Calculations on Zn4GeSi3Sb8 (P-4) with MACE-MPA-0+D3(BJ) (machine-learned potential) (remark: without LO-TO splitting) yield an ω_max(Γ) of 333 cm^-1.
In the lab, Te (crystalline tellurium, P3121) at ambient pressure shows a highest zone-centre phonon of 142 cm⁻¹ (Raman scattering). Calculations on tellurium-I (external pressure of 1.5 GPa) with PBE+D3 (remark: without LO-TO splitting) yield an ω_max(Γ) of 127 cm^-1.
In the lab, HgSe (F-43m) shows a highest zone-centre phonon of 132 cm⁻¹ (far-infrared reflectivity). With r2SCAN, we obtain for zinc blende mercury selenide (F-43m) (remark: without LO-TO splitting) an ω_max(Γ) of 116 cm^-1.
Calculations on MgFeF4 (Cmmm) with PBE+U (remark: without LO-TO splitting) yield an ω_max(Γ) of 487 cm^-1.
With MACE-MPA-0 (machine-learned potential), we obtain for Ag2GaAlO4 (P-3m1) (remark: without LO-TO splitting) an ω_max(Γ) of 656 cm^-1.
Calculations on InGa2P2As (Imm2) with PET-MAD-S 1.6 (machine-learned potential) (remark: without LO-TO splitting) yield an ω_max(Γ) of 349 cm^-1.
Measurements on unstrained SnS2 (P-3m1) find a highest zone-centre phonon of 339 cm⁻¹ (single crystal, room-temperature far-infrared reflectivity). Calculations on SnS2 (Fd-3m) (+2% uniaxial strain along [110]) with PBEsol (remark: without LO-TO splitting) yield an ω_max(Γ) of 315 cm^-1.
With LDA, we obtain for In2SeS (P3m1) (remark: without LO-TO splitting) an ω_max(Γ) of 284 cm^-1.